iron iridium silicide (Fe<sub>3</sub>IrSi<sub>4</sub>) (R3), substitutional Ge on the Si site (GeSi) (next to 6 Fe, 1 Ir and 6 Si), sublattice concentration 1/16 / r2SCAN / lattice constant a: 6.415 Å / c: 7.871 Å / relative change in volume per atom: 0.856 %
TaW2Mo5 (P42/mmc) / MACE-MPA-0 (machine-learned potential) / E<sub>f</sub>: -0.07 eV per atom
Pb<sub>3</sub>Zn<sub>2</sub>S<sub>2</sub>Te<sub>3</sub> (Cm), (010) slab, thickness t = 8.2 Å / HSE06 / valence band maximum below the vacuum level: 5.28 eV
Sn<sub>2</sub>Ge<sub>2</sub>S<sub>3</sub>Se<sub>5</sub> (Pm) / LDA (remark: doubtful: the gap is so narrow that the bands may be inverted) / m<sub>e</sub>*: 0.46 m_0
rubidium silver gold hydride (Rb<sub>2</sub>AgAuH<sub>6</sub>) (I4/mmm) / r2SCAN / calculated max. energy gap near E<sub>F</sub>: 2.279 eV / calculated electronic gap between occupied and empty levels: 2.279 eV
V3Cr5 (Im-3m), neutral Cr vacancy (next to 8 Cr), 32-atom cell, Cr-rich / MACE-MPA-0 (machine-learned potential) / E<sub>form</sub>: 3.53 eV
LiGaSi<sub>2</sub>O<sub>6</sub> (C2/c), (001) slab, thickness t = 9.9 Å / MVS / valence band maximum below the vacuum level: 6.70 eV
lithium silver ruthenium oxide (LiAg<sub>3</sub>Ru<sub>2</sub>O<sub>6</sub>) (C2/m), (010) slab, thickness t = 4.4 Å / r²SCAN+rVV10 (remark: doubtful: the gap is so narrow that the bands may be crossed or inverted) / calculated E<sub>gap</sub>: 0.04 eV [experiment: bulk LiAg3Ru2O6 (C2/m): band gap 0.1 eV (powder, optical conductivity)]